rutile-type SiO$_{2}$, F-for-O substitution, with 12.5% fluorine by DFT-HSE06 → theoretical largest spacing between adjacent energy levels near the Fermi level 3.963 eV, theoretical gap between the highest occupied and lowest unoccupied levels 0.127 eV, net μ$_{spin}$ per cell 0.996 Bohr magnetons, maximum site-projected spin moment 0.370 Bohr magnetons; vs observed: undoped SiO2 (P42/mnm): optical gap = 8.75 eV (single crystal, 290 K, optical absorption threshold)
trigonal ordered ZnS$_{0.5}$Se$_{0.5}$ [P3m1, no. 156] by DFT-PBEsol → cell parameter a 3.879 Å, c lattice constant 19.06 Å